DFT results

| Crystal | Symmetry | System | experiment | Functional | Volume [Å³/atom] |
|---|---|---|---|---|---|
| CsSnGaF6 | P1 | - | - | DFT (LDA) | 17 |
| Zn3MgNa2K2P4 | Fmm2, no. 42 | +1% [100] uniaxial strain | - | r2SCAN+D3(BJ)-ATM | 21 |
| Rh4AlGaSi4 | C2/m | - | - | DFT-r2SCAN | 14 |
| TiNaKRbOF5 | Imm2, no. 44 | - | - | DFT-PBEsol | 15 |
| PtPdSi4 (platinum palladium silicide) | P4/mmm, no. 123 | at 15 gigapascals | - | DFT-r2SCAN | 15 |
| Ca2AuAg intermetallic | P4/mmm, no. 123 | - | - | DFT-PBEsol | 23 |
| wurtzite indium arsenide | P63mc, no. 186 | - | InAs (F-43m): volume = 27.79 Å³/atom (diffraction) | GFN1-xTB (tight binding) | 28 |
| SnCd2SiP4 | I-4, no. 82 | (110) in-plane biaxial strain of +2.4% | - | DFT-PBEsol | 24 |
| InSr3PO3 | P63/mmc, no. 194 | - | - | DFT-PBEsol | 24 |
| CdGeAsP | I212121, no. 24 | - | - | DFT-r2SCAN | 24 |
| LaCsSeTe | R3m, no. 160 | - | - | PET-OMAD-S (machine-learned potential) | 38 |
| HfNbVN3 (hafnium niobium vanadium nitride) | Cm, no. 8 | - | - | PET-OMAD-S (machine-learned potential) | 10 |